Computed values

AlGa4InN6 in P3m1
functional: PET-OMat-S (machine-learned potential)
volume: 12.2 Å³ per atom

rhombohedral Sb in R-3m
functional: PBE+D3
volume: 30.8 Å³ per atom
observed: volume = 30.21 Å³/atom (299 K, diffraction)

InPd2Sr2 in C2/c, uniaxial strain ε = +0.8% along [001]
functional: PET-OMat-S (machine-learned potential)
volume: 26.4 Å³ per atom
observed: unstrained InPd2Sr2 (C2/c): volume = 25.54 Å³/atom (diffraction)

B5In3N8 in Pmm2
functional: DFT-LDA
volume: 10.8 Å³ per atom

CuO4Sn2Zn in P4/nmm
functional: rVV10
volume: 15.4 Å³ per atom

Bi5Ga6Sb in Pmm2, uniaxial strain ε = +2.4% along [100]
functional: DFT (PBEsol)
volume: 31.4 Å³ per atom

Li3NbS4 in P-43m
functional: AM05+U
volume: 28.5 Å³ per atom

L12 Ni3Pd in Pm-3m
functional: WC
volume: 11.6 Å³ per atom

RuPt in R-3m, -0.5% biaxial strain in the (0001) plane
functional: TPSS
volume: 14.3 Å³ per atom

CdHgZn2Te4 in I-4
functional: Stillinger-Weber (force field)
volume: 31.0 Å³ per atom

zincblende GeSi
functional: r2SCAN+rVV10
volume: 21.2 Å³ per atom

Mo3N4Ru in P6_3mc, under an applied pressure of 5 GPa
functional: DFT (PBEsol)
volume: 9.6 Å³ per atom

GaIn3Te4 in I422, (001) in-plane biaxial strain of +3%
functional: r2SCAN meta-GGA
volume: 33.7 Å³ per atom

BePS4Y3 in P-43m, (001) in-plane biaxial strain of -3%
functional: DFT (PBE)
volume: 21.9 Å³ per atom

Rb2BrI in P4/mmm
functional: BLYP
volume: 50.4 Å³ per atom

NiSi4Ti3 in Pmc2_1, (001) in-plane biaxial strain of +1%
functional: DFT-LDA
volume: 13.7 Å³ per atom

Fe6NiPt in P4/mmm, (001) in-plane biaxial strain of +1%
functional: EAM (force field)
remark: doubtful: it relaxed to a cell whose proportions differ from the given one's by over 8%
volume: 11.6 Å³ per atom

CNVW in R3m, uniaxial strain ε = -1% along [0001]
functional: PW91
volume: 9.9 Å³ per atom

4H-SiC in P63mc, +1.2% biaxial strain in the (0001) plane
functional: r2SCAN meta-GGA
volume: 10.6 Å³ per atom
observed: unstrained SiC (R3m): volume = 10.35 Å³/atom (diffraction)

Pt2Si3Zr in Pmc2_1
functional: r2SCAN meta-GGA
volume: 16.3 Å³ per atom

Cl4CuGa in Cmmm, under an applied pressure of 8 GPa
functional: DFT (PBEsol)
volume: 17.8 Å³ per atom
observed: Cl4CuGa (P-42c) at ambient pressure: volume = 24.90 Å³/atom (288 K, diffraction)

BeCOSi in I2_12_12_1
functional: DFT (PBEsol)
volume: 9.1 Å³ per atom

hexagonal close-packed Lu
functional: RPBE
volume: 30.5 Å³ per atom
observed: volume = 29.50 Å³/atom (diffraction)

AlGaNP in Pmm2, uniaxial strain ε = -0.75% along [100]
functional: DFT (PBEsol)
volume: 15.0 Å³ per atom

BiCd3P in Cmme
functional: DFT (PBEsol)
volume: 25.8 Å³ per atom

As5Nb3Ta2 in C2/m, under an applied pressure of 6 GPa
functional: PET-MAD-S 1.6 (machine-learned potential)
volume: 18.0 Å³ per atom

CuSi2Zr in P4/nmm
functional: PET-MAD-S 1.6 (machine-learned potential)
volume: 15.5 Å³ per atom

W in Im-3m, (001) in-plane biaxial strain of -2%
functional: DFT (PBE)
volume: 15.6 Å³ per atom
observed: unstrained W (Im-3m): volume = 15.85 Å³/atom (298 K, diffraction)

AsCa2Cl in P3m1
functional: PET-MAD-S 1.6 (machine-learned potential)
volume: 29.9 Å³ per atom

NbO8TaW2 in Pm, uniaxial strain ε = +1% along [001]
functional: r2SCAN meta-GGA
volume: 11.4 Å³ per atom

Ge5Si4Sn in Cm, uniaxial strain ε = +1.5% along [010]
functional: PET-OMat-S (machine-learned potential)
volume: 23.5 Å³ per atom

AlN2Sc in C2/m
functional: DFT (PBE)
volume: 11.7 Å³ per atom